Calculated properties

[LDA] L10 titanium aluminide: formation energy = -0.43 eV/atom [experiment: formation enthalpy -72.7 kJ/mol]
[PBEsol] SnTiS2Se2 (Imm2): formation energy = -0.76 eV/atom
[rMS-RPBEl] Zn3Cd2S4Se (Imm2) (remark: doubtful: it includes the strain energy of another functional's geometry): formation energy = -0.61 eV/atom
[PET-OMat-S (machine-learned potential)] TlCuMg4 (I422): formation energy = 0.03 eV/atom
[r2SCAN] TiNbZn2 (P4/mmm): formation energy = -0.20 eV/atom
[HSE06] Zn3MgSe4 (R3m): formation energy = -1.00 eV/atom
[r2SCAN+D3(BJ)] ZrPt2Se6 (P-3m1): formation energy = -0.82 eV/atom
[PBEsol] LiKSSe4 (I-4): formation energy = -0.27 eV/atom
[PBEsol] Ag2Rb2SeTe (P-6m2): formation energy = -0.62 eV/atom
[HSE06] AuGeP (P3m1): formation energy = 0.18 eV/atom
[PBEsol] InYKCsCl6 (R3): formation energy = -1.95 eV/atom
[r2SCAN] MnVK2F6 (Fm-3m): formation energy = -3.05 eV/atom